crystal; space group; theory; remark; formation energy per atom [eV atom⁻¹]; measured
AgMg2BO4; I-42m, #121; r2SCAN; -; -2.25; -
TaNbCo6Al4; I4/mmm, #139; r2SCAN; -; -0.38; -
CsNaMg2SbAs; Imm2; r2SCAN+rVV10; doubtful: it includes the strain energy of another functional's geometry; -0.71; -
HfSH2; R-3m, #166; RPA@r2SCAN; -; -0.90; -
CsCl-type CoHf; -; MACE-MPA-0 (machine-learned potential); not the ground state; -0.39; formation enthalpy = -85.7 kJ/mol (by direct synthesis calorimetry)
K2NaLiCu4Se4; C2/m, #12; r2SCAN; -; -0.76; -
Sr2AuO4; I4/mmm; MS-PBEl; -; -1.62; -
MgTiIrAl; F-43m, #216; r2SCAN; -; -0.75; -